Simulation summary

SevenNet-l3i5 (machine-learned potential) predicts that I$_{5}$K$_{2}$P (space group I4mm) has an incompressibility of 9 GPa.
DFT (PBEsol) predicts that MgYIr2In2 (space group P-3m1) has an incompressibility of 109 GPa.
DFT (PBEsol) predicts that Al$_{3}$Cu$_{2}$Sc$_{2}$ZnZr (space group Amm2) has an incompressibility of 108 GPa.
DFT (PBEsol) gives Mg2TeH2 (space group I4/mmm) an incompressibility of 58 GPa.
PET-MAD-S 1.6 (machine-learned potential) predicts that F$_{2}$H$_{4}$K$_{2}$MgZn (space group I4/mmm) has an incompressibility of 45 GPa.
DFT (PBEsol) predicts that HfIn$_{2}$ (space group P4/mmm) has an incompressibility of 80 GPa.
SevenNet-0 (machine-learned potential) predicts that FeO$_{6}$OsSr (space group P312) has an incompressibility of 79 GPa.
DFT (PBEsol) gives ordered TiIn$_{0.5}$Al$_{0.5}$ (space group P4/mmm) an incompressibility of 114 GPa.
rVV10 predicts that Cl$_{6}$Nb$_{2}$Zn (space group C2/m) has an incompressibility of 36 GPa.
PET-OMat-S (machine-learned potential) gives ordered BaS$_{0.2}$Se$_{0.8}$ (space group Immm) an incompressibility of 36 GPa.
DFT (PBEsol) gives GaLa$_{2}$RuSb (space group P4/mmm) an incompressibility of 68 GPa.
HSE06 hybrid DFT gives GaGeNb$_{2}$Sb$_{2}$ (space group P$\bar{4}$m2) an incompressibility of 139 GPa.
DFT (PBEsol) gives As$_{2}$CoRh (space group Pmn2$_{1}$) an incompressibility of 176 GPa.
DFT (PBEsol) gives BaF$_{4}$Pb (space group P4/mmm) an incompressibility of 69 GPa.
SevenNet-0 (machine-learned potential) gives Nb$_{2}$NiSi$_{2}$ (space group Immm) an incompressibility of 196 GPa.
HSE06 hybrid DFT gives Pd5AgTe (space group P4/mmm) an incompressibility of 135 GPa.
r2SCAN meta-GGA predicts that AgH$_{3}$Rb (space group I4/mmm) has an incompressibility of 16 GPa.
HISS predicts that CCsO$_{3}$ (space group R$\bar{3}$c) has an incompressibility of 12 GPa.
DFT (PBEsol) gives GeRb$_{2}$Se$_{4}$Zn (space group I$\bar{4}$2m) an incompressibility of 24 GPa.
DFT (PBEsol) gives Au$_{2}$CdSn (space group Pm) an incompressibility of 93 GPa.
MACE-MPA-0 (machine-learned potential) predicts that Bi$_{2}$O$_{7}$Te$_{2}$ (space group C2/m) has an incompressibility of 21 GPa.
DFT (PBEsol) gives AsNbSbTa (space group Pmm2) an incompressibility of 161 GPa.
PET-OMAD-S (machine-learned potential) gives cubic double perovskite Ba$_{2}$MgO$_{6}$W an incompressibility of 129 GPa. When Ba2MgO6W (Fm-3m) is measured, the bulk modulus is 137 GPa (powder, high-pressure equation of state).
r2SCAN meta-GGA predicts that BiGa$_{2}$Sb (space group I$\bar{4}$2d) has an incompressibility of 48 GPa.
PET-OMat-S (machine-learned potential) predicts that AgAl$_{2}$AuO$_{4}$ (space group P$\bar{6}$m2) has an incompressibility of 162 GPa.
DFT (PBEsol) predicts that CaCuLaPd (space group Amm2) has an incompressibility of 56 GPa.
DFT (PBEsol) gives Ba2Sr2ZnCd (space group Amm2) an incompressibility of 18 GPa.
MACE-MPA-0 (machine-learned potential) predicts that AgAuCa$_{2}$O$_{4}$ (space group C2/m) has an incompressibility of 79 GPa.
DFT (PBEsol) predicts that Si$_{6}$TiV$_{2}$ (space group C222) has an incompressibility of 176 GPa.
optB88-vdW predicts that TaWSe2Te2 (space group P-6m2) has an incompressibility of 40 GPa.
DFT (PBEsol) gives NSc$_{2}$ (space group R$\bar{3}$m) an incompressibility of 106 GPa.
rVV10 gives TiZr3SeTe7 (space group Pm) an incompressibility of 31 GPa.